{"compound": "Ta₂ZrN₃", "space_group": "P6₃/mmc, hexagonal", "method": "PET-MAD-S 1.6 (machine-learned potential)", "remark": "without LO-TO splitting", "top zone-centre optical mode [cm⁻¹]": 490}
{"compound": "FrScO₂", "space_group": "P6₃/mmc, hexagonal", "method": "r2SCAN", "conduction-band effective mass [m_e]": 0.40}
{"compound": "BaGa₂S₂Te₂", "space_group": "Cccm, orthorhombic", "method": "PBEsol", "transverse elastic wave velocity in the polycrystal [km s⁻¹]": 1.837, "Debye temperature from elastic constants [K]": 195.5}
{"compound": "CaMn₂As₂", "space_group": "P3̄m1, trigonal", "method": "rev-vdW-DF2", "remark": "not the ground state", "total magnetic moment per atom [μ_B/atom]": 1.74}
{"compound": "HgZn₂S₂Se", "space_group": "Imm2, orthorhombic", "method": "M11", "theoretical band gap E_g [eV]": 6.20}
{"compound": "LaAu2GeSi", "space_group": "I4mm", "method": "HSE06", "formation energy from the elements [eV atom⁻¹]": -0.68}
{"compound": "NaRhS2", "space_group": "R-3m", "method": "BLYP", "remark": "doubtful: it includes the strain energy of another functional's geometry", "formation energy from the elements [eV atom⁻¹]": -0.83}
{"compound": "In₄NAs₃", "space_group": "Cm, monoclinic", "method": "r2SCAN", "max. Γ phonon freq. (computed cell) [cm⁻¹]": 489.1}
{"compound": "Ba₂SrSO₆", "space_group": "Fm3̄m, cubic", "method": "HSE06", "theoretical E_g^dir [eV]": 5.599, "Hill-averaged shear modulus G_H [GPa]": 64.27, "Hill-averaged Young's modulus [GPa]": 164.6, "c11 [GPa]": 233.9, "c12 [GPa]": 70.77, "c44 [GPa]": 54.76}
{"compound": "ScF₃", "space_group": "P3̄m1, trigonal", "method": "rev-vdW-DF2", "theoretical band gap E_g [eV]": 5.53}
{"compound": "Sr₂Cr₃As₂O₂", "space_group": "I4̄m2, tetragonal", "system": "at 8 GPa", "method": "PBEsol", "remark": "without LO-TO splitting", "top zone-centre optical mode [cm⁻¹]": 540}
{"compound": "Ga4AlInAs2Sb4", "space_group": "C2", "method": "HSE06", "theoretical band gap E_g [eV]": 0.60}
{"compound": "HfNiGe", "space_group": "Pnma", "method": "r2SCAN", "formation energy from the elements [eV atom⁻¹]": -0.78}
{"compound": "HgCdTe₂", "space_group": "Cm, monoclinic", "method": "r2SCAN", "remark": "without LO-TO splitting", "top zone-centre optical mode [cm⁻¹]": 146}
{"compound": "Ti₃VAl₂C₂", "space_group": "P3m1, trigonal", "method": "r2SCAN", "formation energy from the elements [eV atom⁻¹]": -0.77}
{"compound": "Hf₂ZrS₂Se₄", "space_group": "C2/m, monoclinic", "system": "-1% isotropic strain within the (001) plane", "method": "HSE06+D3(BJ)", "theoretical band gap E_g [eV]": 0.82}
{"compound": "Ca₂Mg₃Pd₂", "space_group": "C2/m, monoclinic", "system": "-1% isotropic strain within the (001) plane", "method": "PET-OMat-S (machine-learned potential)", "remark": "without LO-TO splitting", "top zone-centre optical mode [cm⁻¹]": 262}
{"compound": "NiAl₂", "space_group": "Fm3̄m, cubic", "method": "PBEsol", "cell volume per atom [Å3/atom]": 14.9}
{"compound": "SnSe2", "space_group": "I-42d", "measured": "SnSe2 (P-3m1): volume 25.64 Å³/atom (diffraction)", "method": "PBEsol", "remark": "doubtful: it relaxed to a cell whose proportions differ from the given one's by over 8%", "cell volume per atom [Å3/atom]": 30.2}
{"compound": "BaPt2", "space_group": "Fd-3m", "method": "HSE06", "density of states within about 0.2 eV of the Fermi energy [states/eV per atom]": 0.360}
{"compound": "Pb₄CdSTe₄", "space_group": "R3̄m, rhombohedral", "system": "+3% axial strain in the [11̄00] direction", "method": "HSE06", "theoretical E_g^dir [eV]": 1.066, "strain energy [meV/atom]": 3.337, "uniaxial stress (tension positive) [GPa]": 1.063}
{"compound": "Mo2TiSi3", "space_group": "Amm2", "system": "+0.75% uniaxial strain along [010]", "method": "rev-vdW-DF2", "density of states within about 0.2 eV of the Fermi energy [states/eV per atom]": 0.171, "strain energy [meV/atom]": 0.757, "uniaxial stress (tension positive) [GPa]": 2.224}
{"compound": "Rh3Sn", "space_group": "Pm-3m", "method": "HSE06", "bulk modulus K [GPa]": 230}
{"compound": "Mg₂Ge₂AsP₃", "space_group": "C2, monoclinic", "method": "PBEsol", "hole effective mass m_h* harmonically averaged over directions [m_e]": 0.242, "Hill-averaged shear modulus G_H [GPa]": 28.84, "Hill-averaged Young's modulus [GPa]": 75.48, "max. Γ phonon freq. (computed cell) [cm⁻¹]": 376.2, "MgGeP₂–MgGeAs₂ mixing energy (I4̄2d endmembers as reference) [meV/atom]": 2.109, "Voigt-Reuss-Hill Poisson ratio ν_VRH": 0.308}